Simulation summary

When Ga_{Bi} in bismuth oxyselenide (space group I4/mmm) (10% Ga doping) is calculated with r²SCANh, the calculated maximum bandgap in the neighbourhood of the Fermi energy is 1.467 eV and the calculated electronic gap between occupied and empty levels is 1.467 eV.
When Ge_{Nb} in ferroelectric lithium metaniobate (space group R3c) (1 out of 8) is calculated with hybrid DFT (HSE06), the calculated maximum bandgap in the neighbourhood of the Fermi energy is 3.653 eV, the calculated electronic gap between occupied and empty levels is 0.554 eV, the total spin magnetic moment of the cell is 1 Bohr magnetons and the largest local spin magnetic moment μ_spin is 0.261 Bohr magnetons. When undoped LiNbO3 (trigonal, R3c) is measured, the band gap is 4.2 eV (single crystal).
We ran DFT-PBEsol on Cs_{Ba} in BaMgLa₂O₅ (space group Immm) (1 out of 5) (remark: doubtful: it relaxed to a cell whose proportions differ from the given one's by over 8%) and found that its calculated maximum bandgap in the neighbourhood of the Fermi energy is 2.866 eV and its calculated electronic gap between occupied and empty levels is 0.000 eV.
We ran hybrid DFT (HSE06) on Se substituting for O in beta-PbO2 (space group P42/mnm) (1 in 16) and found that its calculated maximum bandgap in the neighbourhood of the Fermi energy is 0.355 eV and its calculated electronic gap between occupied and empty levels is 0.355 eV. In experiments on undoped PbO2 (β, P42/mnm), the optical gap is 1.7 eV.
We ran hybrid DFT (HSE06) on RbFeGaF6 (space group P312) (remark: doubtful) and found that its calculated maximum bandgap in the neighbourhood of the Fermi energy is 3.540 eV.
When Mn_{Ca} in fluorite calcium difluoride (1 out of 8) is calculated with GAM, the calculated maximum bandgap in the neighbourhood of the Fermi energy is 4.838 eV and the calculated electronic gap between occupied and empty levels is 4.838 eV. Experimentally, undoped CaF2 (Fm-3m) has a band gap of 12.0 eV.
We ran HSEsol on Br_{Cl} in a sheet of thallium(III) oxychloride (1 out of 8) and found that its calculated maximum bandgap in the neighbourhood of the Fermi energy is 2.196 eV and its calculated electronic gap between occupied and empty levels is 2.196 eV.
When neutral In_{Au} in Ba₂AuInO₄ (space group P4/mmm) (calculated in a cell of 32 atoms) is calculated with HSE03, the calculated maximum bandgap in the neighbourhood of the Fermi energy is 0.685 eV and the calculated electronic gap between occupied and empty levels is 0.586 eV.
We ran hybrid DFT (HSE06) on In substituting for Cu (site 2 of 2) in SrCaCu2F8 (space group I-4) (1 in 8) (remark: doubtful) and found that its calculated maximum bandgap in the neighbourhood of the Fermi energy is 1.774 eV.
When Li_{Si} (site 1 of 2) in coesite (silicon(IV) oxide) (space group C2/c) (1 out of 8) is calculated with WC, the calculated maximum bandgap in the neighbourhood of the Fermi energy is 4.653 eV and the calculated electronic gap between occupied and empty levels is 0.289 eV. Measurements on undoped SiO2 (quartz, P3121) find a band gap of 9.0 eV (approximate).
We ran hybrid DFT (HSE06) on Pt_{Pd} in MnPdO₄ (space group P2₁/c) (1 out of 6) and found that its calculated maximum bandgap in the neighbourhood of the Fermi energy is 1.190 eV, its calculated electronic gap between occupied and empty levels is 1.190 eV, its total spin magnetic moment of the cell is 0.000 Bohr magnetons and its largest local spin magnetic moment μ_spin is 2.671 Bohr magnetons.
We ran hybrid DFT (HSE06) on Ru_{Ge} in trigonal GST147 (1 out of 4) and found that its calculated maximum bandgap in the neighbourhood of the Fermi energy is 0.496 eV and its calculated electronic gap between occupied and empty levels is 0.496 eV. In the lab, GeSb4Te7 (amorphous) shows an optical gap of 0.5 eV (film, optical transmission).
We ran hybrid DFT (HSE06) on Be_{Cd} in zincblende cadmium monosulfide (1 out of 16) and found that its calculated maximum bandgap in the neighbourhood of the Fermi energy is 2.304 eV and its calculated electronic gap between occupied and empty levels is 2.304 eV. Measurements on undoped CdS (sphalerite, F-43m) find a band gap of 2.42 eV (298 K).
We ran hybrid DFT (HSE06) on α′-digallium trisulfide (space group Cc) and found that its calculated maximum bandgap in the neighbourhood of the Fermi energy is 2.922 eV and its calculated electronic gap between occupied and empty levels is 2.922 eV. In experiments on Ga2S3 (Cc), the band gap is 2.8 eV.
When Cl_{Se} (site 3 of 3) in ordered SiS₀.₅Se₁.₅ (space group Cm) (1 out of 18) is calculated with HSE06+D3, the calculated maximum bandgap in the neighbourhood of the Fermi energy is 2.272 eV, the calculated electronic gap between occupied and empty levels is 0.713 eV, the total spin magnetic moment of the cell is 1 Bohr magnetons and the largest local spin magnetic moment μ_spin is 0.141 Bohr magnetons.
When cadmium indium oxide (space group I4₁/amd) is calculated with LDA (VWN), the calculated maximum bandgap in the neighbourhood of the Fermi energy is 0.939 eV and the calculated electronic gap between occupied and empty levels is 0.939 eV.
We ran DFT (r2SCAN) on P_{O} (next to 1 In and 2 Ta) in wolframite-type indium orthotantalate (6.25% P doping) and found that its calculated maximum bandgap in the neighbourhood of the Fermi energy is 1.043 eV and its calculated electronic gap between occupied and empty levels is 1.043 eV.
When neutral Se_{Zn} (site 4 of 5) in Hg₃Zn₅S₃Se₅ (space group P3m1) (calculated in a cell of 48 atoms) is calculated with HISS, the calculated maximum bandgap in the neighbourhood of the Fermi energy is 1.421 eV and the calculated electronic gap between occupied and empty levels is 1.421 eV.
We ran hybrid DFT (HSE06) on InAl₂P₂Sb (space group Imm2) and found that its calculated maximum bandgap in the neighbourhood of the Fermi energy is 1.177 eV and its calculated electronic gap between occupied and empty levels is 1.177 eV.
When AlAsSe₃ (space group C2/m) is calculated with DD-RSH-CAM, the calculated maximum bandgap in the neighbourhood of the Fermi energy is 1.719 eV and the calculated electronic gap between occupied and empty levels is 1.719 eV.
We ran rev-vdW-DF2 on Ca2HfO4 (space group Pbam) and found that its calculated maximum bandgap in the neighbourhood of the Fermi energy is 3.810 eV and its calculated electronic gap between occupied and empty levels is 3.810 eV.
We ran hybrid DFT (HSE06) on Zn substituting for Ag in AgCuIn2Te4 (space group I-42m) (1 in 4) and found that its calculated maximum bandgap in the neighbourhood of the Fermi energy is 0.602 eV and its calculated electronic gap between occupied and empty levels is 0.000 eV.
We ran hybrid DFT (HSE06) on LiZn2GaO4 (space group I-42m) and found that its calculated maximum bandgap in the neighbourhood of the Fermi energy is 3.604 eV and its calculated electronic gap between occupied and empty levels is 3.604 eV.
We ran hybrid DFT (HSE06) on Ga₆P₅Sb (space group P3m1) and found that its calculated maximum bandgap in the neighbourhood of the Fermi energy is 0.311 eV and its calculated electronic gap between occupied and empty levels is 0.311 eV.
When MgBi₂O₆ (space group P4₂/mnm) is calculated with HSEsol, the calculated maximum bandgap in the neighbourhood of the Fermi energy is 1.323 eV and the calculated electronic gap between occupied and empty levels is 1.323 eV. Experiment gives it an optical gap of 1.61 eV (diffuse reflectance).
We ran DFT-PBEsol on a neutral Zn interstitial in InGaZnO4 (space group R3m) (28-atom cell) and found that its calculated maximum bandgap in the neighbourhood of the Fermi energy is 0.859 eV and its calculated electronic gap between occupied and empty levels is 0.000 eV. In the lab, undoped InGaZnO4 (R-3m) shows a band gap of 3.27 eV (powder, optical gap).
When a neutral Si vacancy in a sheet of SiBiTe3 (30-atom cell) is calculated with DFT (LDA) (remark: doubtful: the moment doesn't fit the electron count, so bands are partly filled on this k-mesh), the calculated maximum bandgap in the neighbourhood of the Fermi energy is 0.576 eV and the calculated electronic gap between occupied and empty levels is 0.000 eV.
We ran SCAN+rVV10 on LiMgCl₂Br (space group P2₁/m) and found that its calculated maximum bandgap in the neighbourhood of the Fermi energy is 5.718 eV and its calculated electronic gap between occupied and empty levels is 5.718 eV.
When Al_{C} in silver tetracyanoborate (space group P4̄3m) (1 out of 16) is calculated with DD-RSH-CAM (remark: doubtful), the calculated maximum bandgap in the neighbourhood of the Fermi energy is 4.986 eV.
We ran DFT (LDA) on neutral Alᵢ in Zn₃Al₂Sn₃N₈ (space group P4̄) (calculated in a cell of 32 atoms) and found that its calculated maximum bandgap in the neighbourhood of the Fermi energy is 0.348 eV and its calculated electronic gap between occupied and empty levels is 0.000 eV.
We ran HSE06+D3(BJ) on ordered In₀.₇₅Ga₀.₂₅Se (space group Pmm2) and found that its calculated maximum bandgap in the neighbourhood of the Fermi energy is 1.323 eV and its calculated electronic gap between occupied and empty levels is 1.323 eV.
When neutral Oᵢ in gallium orthotantalate (space group Pnc2) (calculated in a cell of 24 atoms) is calculated with DFT-PBEsol, the calculated maximum bandgap in the neighbourhood of the Fermi energy is 3.563 eV and the calculated electronic gap between occupied and empty levels is 3.563 eV. Experiment gives undoped GaTaO4 (P2/c) a band gap of 4.61 eV (powder, diffuse reflectance).